Calculated properties

Q: What does r²SCAN give for Ba6Au3Sb2As (C2/c, #15)?
A: The cell volume per atom is 34.0 Å³/atom.

Q: What does MACE-MPA-0 (machine-learned potential) give for CsCrTe2 (R3m, #160) (+1% (0001) biaxial strain)?
A: The cell volume per atom is 34.2 Å³/atom.

Q: What does HSE06+D3 give for CH3SiNO (Pnma) (-1% biaxial strain in the (001) plane)?
A: The cell volume per atom is 13.0 Å³/atom.

Q: What does PBEsol give for monoclinic Cu2GeS3 (remark: doubtful: it relaxed to a cell whose proportions differ from the given one's by over 8%)?
A: The cell volume per atom is 17.9 Å³/atom.

Task: estimate the HSE06 result for ScB4N5 (I-4, #82).
Answer: cell volume per atom 7.1 Å³/atom

Task: estimate the PET-OMat-S (machine-learned potential) result for TlSbTe2 (R-3m, #166) (under 1.5 GPa).
Answer: cell volume per atom 33.2 Å³/atom
When TlSbTe2 (R-3m) at ambient pressure is measured, the volume is 32.93 Å³/atom (diffraction).

Task: estimate the PBEsol result for Ge3Sn6C (R3m, #160).
Answer: cell volume per atom 27.2 Å³/atom

Task: estimate the LDA+U result for AmCl3 (P63/m, #176).
Answer: cell volume per atom 23.2 Å³/atom
Measurements on it find a volume of 24.86 Å³/atom (diffraction).

Task: estimate the BEEF-vdW result for NbNiSi (Pnma, #62).
Answer: cell volume per atom 13.7 Å³/atom

Task: estimate the PET-OMat-S (machine-learned potential) result for PdAl2 (Fm-3m, #225).
Answer: cell volume per atom 17.5 Å³/atom

Q: What does r²SCAN give for LaRuZn4 (F-43m, #216)?
A: The cell volume per atom is 16.7 Å³/atom.

Q: What does SevenNet-l3i5 (machine-learned potential) give for Li7Au2 (P-31m, #162)?
A: The cell volume per atom is 17.9 Å³/atom.